{"formula": "Al₂NP", "sg": "Pmn2₁", "case": "at a pressure of 3 GPa", "xc": "r2SCAN", "cell parameter a [Å]": 3.396, "b lattice parameter [Å]": 6.141, "c [Å]": 5.478, "D_calc [g cm⁻³]": 2.877, "average nearest-neighbor distance [Å]": 2.003, "minimum distance from Al to its nearest neighbors [Å]": 1.900}
{"formula": "BaFeCoP₂", "sg": "I4̄m2", "xc": "PBEsol", "cell parameter a [Å]": 3.714, "c [Å]": 12.38, "D_calc [g cm⁻³]": 6.108, "average nearest-neighbor distance [Å]": 2.399}
{"formula": "MgSc₂Sn", "sg": "P4/mmm", "xc": "r2SCAN", "cell parameter a [Å]": 4.540, "c [Å]": 4.315, "D_calc [g cm⁻³]": 4.349, "average nearest-neighbor distance [Å]": 3.132}
{"formula": "InGa₃NAs₃", "sg": "Pm", "xc": "r2SCAN", "cell parameter a [Å]": 5.425, "b lattice parameter [Å]": 3.861, "c [Å]": 7.875, "D_calc [g cm⁻³]": 5.665, "average nearest-neighbor distance [Å]": 2.243, "conventional unit-cell parameter β [degrees]": 90.44}
{"formula": "tetragonal lithium metaborate", "xc": "r2SCAN", "cell parameter a [Å]": 4.175, "c [Å]": 6.541, "D_calc [g cm⁻³]": 2.897, "average nearest-neighbor distance [Å]": 1.599, "observed": "a = 4.196, c = 6.511 Å (X-ray diffraction); LiBO2 (P21/c): density 2.18 g/cm³"}
{"formula": "Y₂SSeH₂", "sg": "P3̄m1", "xc": "r2SCAN", "cell parameter a [Å]": 3.804, "c [Å]": 7.635, "D_calc [g cm⁻³]": 5.049, "average nearest-neighbor distance [Å]": 2.432}
{"formula": "Ca2V2O7", "sg": "P-1", "case": "+1.5% uniaxial strain along [010]", "xc": "r2SCAN", "cell parameter a [Å]": 6.655, "b lattice parameter [Å]": 7.048, "c [Å]": 7.014, "D_calc [g cm⁻³]": 3.341, "average nearest-neighbor distance [Å]": 1.824, "minimum distance from V to its nearest neighbors [Å]": 1.659, "observed": "Ca2V2O7 (P-1): a = 6.667, b = 6.92, c = 7.016 Å (X-ray diffraction, on the paper's own axes)"}
{"formula": "Ag2GaBSSe3", "sg": "P1", "xc": "r2SCAN", "cell parameter a [Å]": 5.729, "b lattice parameter [Å]": 5.908, "c [Å]": 6.440, "D_calc [g cm⁻³]": 5.584, "average nearest-neighbor distance [Å]": 2.186, "minimum distance from Ag to its nearest neighbors [Å]": 2.484}
{"formula": "CuHg₂GaTeS₃", "sg": "P1", "xc": "r2SCAN", "cell parameter a [Å]": 5.824, "b lattice parameter [Å]": 5.852, "c [Å]": 6.936, "D_calc [g cm⁻³]": 6.535, "average nearest-neighbor distance [Å]": 2.401}
{"formula": "Rb₃TaSe₂Po₂", "sg": "Fmm2", "xc": "r2SCAN", "cell parameter a [Å]": 11.53, "b lattice parameter [Å]": 12.95, "c [Å]": 9.001, "D_calc [g cm⁻³]": 5.010, "average nearest-neighbor distance [Å]": 2.873, "mean nearest-neighbor distance dNN(Se) [Å]": 2.377}
{"formula": "Sc4Sb3Se", "sg": "Cmmm", "xc": "r2SCAN", "cell parameter a [Å]": 8.195, "b lattice parameter [Å]": 11.56, "c [Å]": 4.086, "D_calc [g cm⁻³]": 5.352, "average nearest-neighbor distance [Å]": 2.873}
{"formula": "ordered WSe₀.₂₅Te₁.₇₅", "sg": "Cm", "case": "uniaxially strained by +1.6% along [001]", "xc": "r2SCAN+rVV10", "cell parameter a [Å]": 28.84, "b lattice parameter [Å]": 3.498, "c [Å]": 6.171, "D_calc [g cm⁻³]": 9.325, "average nearest-neighbor distance [Å]": 2.679, "minimum distance from Te to its nearest neighbors [Å]": 2.716}
{"formula": "ZrFePt₂", "sg": "C2/m", "xc": "r2SCAN", "cell parameter a [Å]": 5.613, "b lattice parameter [Å]": 5.613, "c [Å]": 3.977, "D_calc [g cm⁻³]": 14.24, "average nearest-neighbor distance [Å]": 2.807, "avg. distance from Zr to its 12 NNs [Å]": 2.809}
{"formula": "zinc blende ZnTe", "case": "uniaxially strained by -1.6% along [111]", "xc": "r2SCAN", "cell parameter a [Å]": 6.097, "D_calc [g cm⁻³]": 5.658, "average nearest-neighbor distance [Å]": 2.629, "minimum distance from Te to its nearest neighbors [Å]": 2.629, "longest center-to-vertex distance in the Te coordination polyhedron [Å]": 2.644, "avg. transverse strain εT [%]": 0.371, "observed": "unstrained ZnTe (sphalerite, F-43m): density 5.668 g/cm³; unstrained ZnTe (zincblende, F-43m): a = 6.104 Å (298 K)"}
{"formula": "r-boron nitride", "sg": "R3m", "case": "uniaxially strained by +3% along [112̄0]", "xc": "r2SCAN+rVV10", "cell parameter a [Å]": 2.509, "c [Å]": 9.684, "D_calc [g cm⁻³]": 2.302, "average nearest-neighbor distance [Å]": 1.445, "minimum distance from B to its nearest neighbors [Å]": 1.445, "longest center-to-vertex distance in the B coordination polyhedron [Å]": 1.470, "observed": "unstrained BN (r-BN, R3m): a = 2.504, c = 10.01 Å, density 2.29 g/cm³"}
{"formula": "ScGe₂NbO₈", "sg": "I4̄", "xc": "r2SCAN", "cell parameter a [Å]": 4.794, "c [Å]": 10.47, "D_calc [g cm⁻³]": 5.676, "average nearest-neighbor distance [Å]": 1.823}
{"formula": "MgAg₂GeS₄", "sg": "I4̄", "xc": "r2SCAN", "cell parameter a [Å]": 5.753, "c [Å]": 10.81, "D_calc [g cm⁻³]": 4.091, "average nearest-neighbor distance [Å]": 2.339, "avg. distance from Ag to its 4 NNs [Å]": 2.562}
{"formula": "ZnHfO₃", "sg": "R3c", "case": "uniaxially strained by +1.5% along [11̄00]", "xc": "r2SCAN", "cell parameter a [Å]": 5.335, "c [Å]": 14.27, "D_calc [g cm⁻³]": 8.356, "average nearest-neighbor distance [Å]": 2.002, "minimum distance from Zn to its nearest neighbors [Å]": 1.985, "longest center-to-vertex distance in the Zn coordination polyhedron [Å]": 2.001}
{"formula": "spinel nickel orthogermanate", "case": "at a pressure of 4 GPa", "xc": "HSE06", "cell parameter a [Å]": 8.179, "D_calc [g cm⁻³]": 6.167, "average nearest-neighbor distance [Å]": 1.848, "minimum distance from Ni to its nearest neighbors [Å]": 2.046, "longest center-to-vertex distance in the Ni coordination polyhedron [Å]": 2.046, "ΔV/V [%]": -1.842, "observed": "Ni2GeO4 (spinel, Fd-3m) at ambient pressure: a = 8.221 Å"}
{"formula": "ordered Ge₀.₇₅Si₀.₂₅", "sg": "P4̄m2", "case": "uniaxially strained by -1.5% along [001]", "xc": "r2SCAN", "cell parameter a [Å]": 3.982, "c [Å]": 5.519, "D_calc [g cm⁻³]": 4.667, "average nearest-neighbor distance [Å]": 2.413, "minimum distance from Si to its nearest neighbors [Å]": 2.404, "longest center-to-vertex distance in the Si coordination polyhedron [Å]": 2.404}
{"formula": "Sr₂HFCl₂", "sg": "P4̄m2", "xc": "r2SCAN", "cell parameter a [Å]": 4.120, "c [Å]": 6.955, "D_calc [g cm⁻³]": 3.744, "average nearest-neighbor distance [Å]": 2.691}
{"formula": "BaZnO₂ (barium zinc oxide)", "sg": "Cmcm", "case": "+2% (010) biaxial strain", "xc": "r2SCAN", "cell parameter a [Å]": 3.547, "b lattice parameter [Å]": 11.81, "c [Å]": 6.065, "D_calc [g cm⁻³]": 6.135, "average nearest-neighbor distance [Å]": 2.186, "minimum distance from Zn to its nearest neighbors [Å]": 1.976}
{"formula": "In2BP3", "sg": "I-4m2", "case": "-1% biaxial strain in the (001) plane", "xc": "r2SCAN", "cell parameter a [Å]": 3.732, "c [Å]": 17.36, "D_calc [g cm⁻³]": 4.579, "average nearest-neighbor distance [Å]": 2.307, "minimum distance from B to its nearest neighbors [Å]": 2.137, "longest center-to-vertex distance in the B coordination polyhedron [Å]": 2.137}
{"formula": "Hf2Ge", "sg": "I4/mcm", "case": "-3% biaxial strain in the (001) plane", "xc": "r2SCAN", "cell parameter a [Å]": 6.409, "c [Å]": 5.373, "D_calc [g cm⁻³]": 12.93, "average nearest-neighbor distance [Å]": 2.742, "minimum distance from Hf to its nearest neighbors [Å]": 2.770, "longest center-to-vertex distance in the Hf coordination polyhedron [Å]": 3.425, "observed": "unstrained Hf2Ge (CuAl2 type, I4/mcm): a = 6.574, c = 5.361 Å"}